DFT results

Q: What does DFT (PBEsol) give for ScIrSi3 (I4mm)?
A: The calculated E_gap is 0.0 eV.

Q: What does HSE06 hybrid DFT give for rock-salt aluminum nitride?
A: The calculated E_gap is 5.9 eV.
When AlN (wurtzite, P63mc) is measured, the band gap is 6.0 eV (300 K).

Q: What does DFT (PBE) give for 2H-tungsten ditelluride?
A: The calculated E_gap is 0.8 eV.
Measurements on WTe2 (6-layer polytype, Pmn21) find a band gap of 0.03 eV (film, doped, 2 layers, 10 K, ARPES).

Q: What does LDA (VWN) give for a two-dimensional crystal of 3R graphite (carbon) (2 ML)?
A: The calculated E_gap is 0.0 eV.
Experimentally, C (graphene) has a band gap of 0.0 eV (monolayer, large-area graphene, zero-gap).

Q: What does GW (G0W0 from PBE) give for zinc-blende germanium carbide?
A: The calculated E_gap is 2.2 eV.

Q: What does HSE06@PBE give for AgAuNa6O2 (No. 225)?
A: The calculated E_gap is 1.2 eV.

Q: What does HSE06 hybrid DFT give for AlAs2Ga(11-20) (No. 156) (10.0 Å slab)?
A: The calculated E_gap is 2.0 eV.

Task: estimate the rev-vdW-DF2 result for C3Nb2Ta(010) (No. 71) (6.7 Å slab).
Answer: calculated E_gap 0.0 eV

Q: What does HSE06@PBE give for fergusonite yttrium niobate (No. 15)?
A: The calculated E_gap is 5.6 eV.
When it is measured, the band gap is 4.55 eV (monoclinic fergusonite, powder, UV-vis diffuse reflectance).

Task: estimate the PBE0@PBE result for pyrite-type CdSe2(001) (10.1 Å slab).
Answer: calculated E_gap 2.0 eV

Task: estimate the DFT (PBEsol) result for the (010) surface of Cs4PdNiSb4 (C2/m) (11.3 Å film) (remark: doubtful: the cells may differ in a second way, such as a distortion that only some of them made, so their differences needn't come from the stated change).
Answer: calculated E_gap 0.0 eV

Q: What does HSE06@PBE give for tetragonal bismuth oxychloride?
A: The calculated E_gap is 3.6 eV.
In experiments on BiOCl (P4/nmm), the band gap is 3.44 eV (tetragonal, powder, UV-vis diffuse reflectance).

Q: What does HSE06@PBE give for AlAuS3(010) (No. 9) (22.5 Å slab) (remark: doubtful: the step to a band edge, which was taken from another method's bands, may not hold here)?
A: The calculated E_gap is 1.0 eV.

Q: What does PBE0@PBE give for the (100) facet of HfZrO4 (HZO) (No. 59) (7.1 Å slab)?
A: The calculated E_gap is 6.2 eV.

Q: What does HSE06+D3(BJ)-ATM give for InSc2GaO6 (R3)?
A: The calculated E_gap is 4.9 eV.

Task: estimate the HSE06 hybrid DFT result for Al2AsBi(11-20) (No. 160) (8.5 Å slab).
Answer: calculated E_gap 1.2 eV